Calculations on CaZrIr2Al (space group I-4m2) with MACE-MPA-0 (machine-learned potential) yield a G_VRH of 28.15 GPa, a polycrystalline Young's modulus (Hill) of 77.71 GPa, a C11 of 125.1 GPa, a C12 of 88.48 GPa, a C13 of 94.75 GPa and a C33 of 193.4 GPa.

With DFT (LDA), we obtain for H2HgNCl (space group Pmma) a G_VRH of 12.23 GPa, a polycrystalline Young's modulus (Hill) of 34.01 GPa and a Poisson's ratio (Hill) of 0.391.

With SevenNet-l3i5 (machine-learned potential), we obtain for Sr2PbS3 (space group C2/c) a G_VRH of 26.92 GPa, a polycrystalline Young's modulus (Hill) of 68.53 GPa, a highest Gamma-point phonon wavenumber of the calculated cell of 231.0 1/cm, a Poisson's ratio (Hill) of 0.273, a longitudinal wave speed cL in a polycrystal of 4.243 km s⁻¹ and a transverse sound velocity vt of the polycrystalline aggregate of 2.372 km s⁻¹.

Calculations on Cr3Fe (space group R-3m) with MACE-MPA-0 (machine-learned potential) yield a G_VRH of 108.6 GPa, a polycrystalline Young's modulus (Hill) of 274.3 GPa, a C11 of 335.6 GPa, a C12 of 102.9 GPa, a C13 of 130.2 GPa and a C33 of 340.8 GPa.

Calculations on Li4YLu3Pt4Ge4 (space group P-43m) with PET-OMAD-S (machine-learned potential) yield a G_VRH of 29.25 GPa, a polycrystalline Young's modulus (Hill) of 80.59 GPa, a highest Gamma-point phonon wavenumber of the calculated cell of 343.2 1/cm, an energy of mixing ΔE_mix (reference states: LiLuPtGe and LiYPtGe, both in space group F-43m) of 0.21 meV per atom, a Poisson's ratio (Hill) of 0.378 and a longitudinal wave speed cL in a polycrystal of 3.716 km s⁻¹.

With PET-OMat-S (machine-learned potential), we obtain for AlB2-type yttrium diboride a G_VRH of 147.3 GPa, a polycrystalline Young's modulus (Hill) of 332.8 GPa, a C11 of 333.2 GPa, a C12 of 36.01 GPa, a C13 of 73.59 GPa and a C33 of 315.4 GPa.

Calculations on AlGaTeSe4 (space group I-4) with DFT-HSE06 yield a G_VRH of 19.03 GPa, a polycrystalline Young's modulus (Hill) of 41.88 GPa, an energy of mixing ΔE_mix (reference states: Al2TeSe4 and Ga2TeSe4, both in space group I4/m) of 1.292 meV per atom, a Poisson's ratio (Hill) of 0.101, a longitudinal wave speed cL in a polycrystal of 3.006 km s⁻¹ and a transverse sound velocity vt of the polycrystalline aggregate of 2.003 km s⁻¹.

Calculations on HfNbCSn (space group P63mc) with MACE-MPA-0 (machine-learned potential) yield a G_VRH of 93.24 GPa, a polycrystalline Young's modulus (Hill) of 238.0 GPa, a C11 of 298.1 GPa, a C12 of 129.1 GPa, a C13 of 109.2 GPa and a C33 of 304.4 GPa.

With DFT-r2SCAN, we obtain for Sr2VInAl2S8 (space group P-42m) a G_VRH of 19.51 GPa, a polycrystalline Young's modulus (Hill) of 49.83 GPa, a largest atomic spin magnetic moment of 1.805 Bohr magnetons, an energy of mixing ΔE_mix (reference states: SrVAlS4 and SrInAlS4, both in space group P4/nbm) of 3.971 meV per atom, a Poisson's ratio (Hill) of 0.277 and a longitudinal wave speed cL in a polycrystal of 4.511 km s⁻¹.

Calculations on Ca3MgO4 (space group Cmmm) with DFT-r2SCAN yield a G_VRH of 83.34 GPa, a polycrystalline Young's modulus (Hill) of 204.6 GPa, a Poisson's ratio (Hill) of 0.227, a longitudinal wave speed cL in a polycrystal of 8.352 km s⁻¹, a transverse sound velocity vt of the polycrystalline aggregate of 4.962 km s⁻¹ and a Debye temperature (elastic) of 699.5 K.

Calculations on CrMnCoSi (space group F-43m) with MACE-MPA-0 (machine-learned potential) yield a G_VRH of 97.69 GPa, a polycrystalline Young's modulus (Hill) of 242.7 GPa, a C11 of 254.7 GPa, a C12 of 108.2 GPa, a C44 of 118.4 GPa and a Poisson's ratio (Hill) of 0.242.

With PET-OMat-S (machine-learned potential), we obtain for YZr5N6 (space group C2/m) a G_VRH of 136.9 GPa, a polycrystalline Young's modulus (Hill) of 340.6 GPa, a Poisson's ratio (Hill) of 0.244, a longitudinal wave speed cL in a polycrystal of 7.612 km s⁻¹, a transverse sound velocity vt of the polycrystalline aggregate of 4.429 km s⁻¹ and a Debye temperature (elastic) of 630.8 K.

With PET-OMAD-S (machine-learned potential), we obtain for Mg3TiRh4 (space group R-3m) a G_VRH of 70.03 GPa, a polycrystalline Young's modulus (Hill) of 180.2 GPa, a C11 of 236.6 GPa, a C12 of 95.04 GPa, a C13 of 87.43 GPa and a C33 of 251.3 GPa.

With DFT-PBEsol, we obtain for La2NiTiO6 (space group P21/c) a G_VRH of 74.43 GPa, a polycrystalline Young's modulus (Hill) of 194.8 GPa, a largest atomic spin magnetic moment of 1.534 Bohr magnetons, a Poisson's ratio (Hill) of 0.309, a longitudinal wave speed cL in a polycrystal of 6.317 km s⁻¹ and a transverse sound velocity vt of the polycrystalline aggregate of 3.323 km s⁻¹. In experiments on La2NiTiO6 (P21/c), the ordered moment is 2.05 μB (for Ni, 1.5 K, neutron powder diffraction).

Calculations on NaCaClBr2 (space group Cmcm) with PET-OMat-S (machine-learned potential) yield a G_VRH of 6.07 GPa, a polycrystalline Young's modulus (Hill) of 16.42 GPa, a Poisson's ratio (Hill) of 0.353, a longitudinal wave speed cL in a polycrystal of 3.001 km s⁻¹, a transverse sound velocity vt of the polycrystalline aggregate of 1.430 km s⁻¹ and a Debye temperature (elastic) of 156.0 K.

With MACE-MPA-0 (machine-learned potential), we obtain for MgCdZn4S6 (space group Cm) a G_VRH of 26.49 GPa, a polycrystalline Young's modulus (Hill) of 69.92 GPa, a highest Gamma-point phonon wavenumber of the calculated cell of 313.6 1/cm, an energy of mixing ΔE_mix (reference states: MgZn2S3 and CdZn2S3, both in space group Cmc21) of 0.467 meV per atom, a Poisson's ratio (Hill) of 0.320 and a longitudinal wave speed cL in a polycrystal of 5.140 km s⁻¹.

Calculations on Pt2Cu5Ge (space group Pbam) with PET-OMat-S (machine-learned potential) yield a G_VRH of 51.71 GPa, a polycrystalline Young's modulus (Hill) of 140.0 GPa, a Poisson's ratio (Hill) of 0.354, a longitudinal wave speed cL in a polycrystal of 4.325 km s⁻¹, a transverse sound velocity vt of the polycrystalline aggregate of 2.058 km s⁻¹ and a Debye temperature (elastic) of 291.1 K.

With DFT-PBEsol, we obtain for RbKLiAs (space group P21/m) a G_VRH of 8.57 GPa, a polycrystalline Young's modulus (Hill) of 21.92 GPa, a Poisson's ratio (Hill) of 0.280, a longitudinal wave speed cL in a polycrystal of 3.196 km s⁻¹, a transverse sound velocity vt of the polycrystalline aggregate of 1.767 km s⁻¹ and a Debye temperature (elastic) of 186.1 K.

With MACE-MPA-0 (machine-learned potential), we obtain for MnAuCuAl (space group F-43m) a G_VRH of 29.43 GPa, a polycrystalline Young's modulus (Hill) of 81.86 GPa, a C11 of 134.9 GPa, a C12 of 119.9 GPa, a C44 of 66.28 GPa and a Poisson's ratio (Hill) of 0.391.

Calculations on LaYSb (space group P4/nmm) with SevenNet-l3i5 (machine-learned potential) yield a G_VRH of 16.46 GPa, a polycrystalline Young's modulus (Hill) of 45.18 GPa, a C11 of 72.53 GPa, a C12 of 54.71 GPa, a C13 of 43.09 GPa and a C33 of 109.4 GPa.

With EAM (force field), we obtain for CoPd2Ni5 (space group R3m) a G_VRH of 59.71 GPa, a polycrystalline Young's modulus (Hill) of 158.9 GPa, a C11 of 256.0 GPa, a C12 of 116.3 GPa, a C13 of 98.01 GPa and a C33 of 271.1 GPa.

With MACE-MPA-0 (machine-learned potential), we obtain for Ti2CoNiPt4Al4 (space group Cm) a G_VRH of 62.48 GPa, a polycrystalline Young's modulus (Hill) of 167.5 GPa, a highest Gamma-point phonon wavenumber of the calculated cell of 354.5 1/cm, an energy of mixing ΔE_mix (reference states: TiCoPt2Al2 and TiNiPt2Al2, both in space group Amm2) of -1.200 meV per atom, a Poisson's ratio (Hill) of 0.341 and a longitudinal wave speed cL in a polycrystal of 4.929 km s⁻¹.

With EAM (force field), we obtain for Fe6CoPd5 (space group Immm) a G_VRH of 51.72 GPa, a polycrystalline Young's modulus (Hill) of 140.9 GPa, a Poisson's ratio (Hill) of 0.362, a longitudinal wave speed cL in a polycrystal of 4.938 km s⁻¹, a transverse sound velocity vt of the polycrystalline aggregate of 2.298 km s⁻¹ and a Debye temperature (elastic) of 327.0 K.

Calculations on Ti4N4SO (space group Cm) with DFT-PBEsol yield a G_VRH of 23.27 GPa, a polycrystalline Young's modulus (Hill) of 62.19 GPa, a highest Gamma-point phonon wavenumber of the calculated cell of 862.6 1/cm, a Poisson's ratio (Hill) of 0.337, a longitudinal wave speed cL in a polycrystal of 5.649 km s⁻¹ and a transverse sound velocity vt of the polycrystalline aggregate of 2.804 km s⁻¹.